Simulation summary

According to HSE06, TiSi2-type Al₂Ru (+1.2% strain applied along the [010] axis) has a largest Ru–ligand distance in the first coordination shell of 2.719 angstrom and a mean lateral strain ε_lat of -0.195 %.
At the r2SCAN level, ordered AlP₀.₆₂₅As₀.₃₇₅ (space group No. 38) shows a speed of sound (longitudinal, polycrystalline) of 7.213 km s⁻¹, an isotropic aggregate VS of 4.122 km s⁻¹ and a θD from the mean sound velocity of 491.2 K.
According to r2SCAN, M-YTaO4 (space group C2/c) has an average volume per atom of 12.3 Å^3/atom. In the lab, YTaO4 (P2/c) shows a volume of 12.25 Å³/atom (diffraction).
At the r2SCAN level, IrPt2Si4 (space group C2/m) shows an average volume per atom of 15.5 Å^3/atom.
At the r2SCAN+D3(BJ) level, Pt₂SnTe₁₀V₂ (space group No. 8) shows an electronic DOS in a window of about ±0.4 eV centered on the Fermi energy of 0.430 states/eV per atom, an electron spin polarization in an energy window around EF of 28.45 % and a maximum spin magnetic moment on a single atom of 2.029 μ_B.
According to Stillinger-Weber (force field), SeTe₂Zn₃ (space group No. 119) has a bulk modulus B of 67 GPa.
At the PET-OMat-S (machine-learned potential) level, Au₂FeMn₅N₂ (space group No. 139) shows a ΔHf of -0.26 eV atom⁻¹.
According to r2SCAN+rVV10, FeC4O4 (space group Ibam) (+2% uniaxial strain along [100]) (remark: doubtful) has an electron effective mass m* of 6.45 m_e.